First-principles data

crystal, symmetry, system, method, remark, result, experiment
NiAs-type CrSb, -, -, WC, -, DOS within ~0.2 eV of EF 0.558 states/eV per atom; mean Fermi speed 4.672 10⁵ m/s; electron spin polarization in an energy window around EF 32.29 %; maximum local spin moment 2.820 μB, "ordered moment 2.7 μB (hexagonal, for Cr, neutron diffraction)"
Na2ZnSi2O6, Fdd2, -, PBE, doubtful: the differences between the cells may be largely numerical noise or rounding, CBM effective mass 0.47 m_0, -
BaFI, F-43m, at 4 GPa, PBE, -, calculated lowest direct bandgap 5.057 eV, -
PbSnSSe, R3m, +1.6% biaxial strain in the (0001) plane, PBEsol, -, cell length a 4.254 Å; c 20.15 Å; D_calc 6.891 g/cm3; average nearest-neighbor distance 2.941 Å; shortest Se nearest-neighbour distance 2.985 Å; longest Se–neighbour distance in the first coordination sphere 3.048 Å, -
TiCo2Al, P4/mmm, -, RPBE, -, DOS within ~0.2 eV of EF 0.438 states/eV per atom; mean Fermi speed 3.401 10⁵ m/s; electron spin polarization in an energy window around EF 71.96 %; maximum local spin moment 0.668 μB, TiCo2Al (Fm-3m): ordered moment 0.35 μB (for Co)
RbCoGaF6, Imma, -, PBE+U, -, ΔEf -2.83 eV per atom, -
LaYTi2O6, Fm-3m, -, revPBE, -, average volume per atom 12.3 Å3/atom, -
Li2MgNiF7, Imma, -, r2SCAN, -, maximum local spin moment 0.910 μB, -
Ta2CuNiAl8, P4/mmm, -, SevenNet-l3i5 (machine-learned potential), -, minimum optical phonon frequency ω_min at the Γ point (imaginary modes negative) 49.61 cm^-1, -
Bi4AsO4Br, C2/m, at 1 GPa, PBEsol, -, average volume per atom 19.3 Å3/atom, -
ordered InGa0.5Al0.5O3, R3, -, MACE-MPA-0 (machine-learned potential), -, minimum optical phonon frequency ω_min at the Γ point (imaginary modes negative) 134.2 cm^-1, -
BaRu2P2, I4/mmm, -, r2SCAN, -, average volume per atom 20.1 Å3/atom, -
VWSe4, Cmmm, on the lattice of NbWSe4, PBE, -, calculated VBM–CBM gap 0.00 eV, -
B20 CoSi, P2_13, -, GFN1-xTB (tight binding), -, minimum optical phonon frequency ω_min at the Γ point (imaginary modes negative) 165.9 cm^-1, -
Ba2InAsO6, P4/mmm, -, PBEsol, -, average volume per atom 13.5 Å3/atom, -
Au9HgSn2, C2, +3% biaxial strain in the (001) plane, PBE, -, calculated VBM–CBM gap 0.00 eV, -
TaNb3CB3, R3m, -, PBE, -, calculated VBM–CBM gap 0.00 eV, -
ordered Sn0.1Si0.9, I-4, -, PBEsol, doubtful, CBM effective mass 0.26 m_0, -
ScGaAlN3, I4mm, -2% biaxial strain in the (001) plane, revPBE, -, orientationally averaged effective hole mass (harmonic average) 0.314 m_0; ΔE vs. the undeformed cell 9.930 meV per atom; direction-averaged in-plane stress σip (positive for tension) -7.791 GPa, -
Mn2HgSn, Pmmm, +4.5% biaxial strain in the (100) plane, PBE, -, DOS within ~0.4 eV of EF 0.689 states/eV per atom; maximum local spin moment 3.642 μB; ΔE vs. the undeformed cell 20.19 meV per atom; direction-averaged in-plane stress σip (positive for tension) 3.938 GPa, -
beta-Mg2P2O7, -, -1.6% biaxial strain in the (001) plane, PBE0@PBE, -, calculated lowest direct bandgap 8.544 eV, -
GaAlNAs, P3m1, -2% biaxial strain in the (0001) plane, PBE, -, out-of-plane strain ε⊥ for the (0001) orientation 1.113 %, -
trigonal LiNbO3, -, +3% biaxial strain in the (0001) plane, LDA, -, ΔE vs. the undeformed cell 11.84 meV per atom; direction-averaged in-plane stress σip (positive for tension) 6.328 GPa, -
ordered Sn0.25Ge0.75Se, -, 2D sheet, HSE06@PBE, doubtful, ionization energy 4.64 eV, -